Computed values

r2SCAN predicts that Li substituting for Ag in AgAlTe2 (I-42d) (1 in 8) has a calculated maximum gap around the Fermi energy of 1.835 eV and a calculated ε(lowest unoccupied) − ε(highest occupied) of 1.835 eV. In experiments on undoped AgAlTe2 (I-42d), the band gap is 2.35 eV.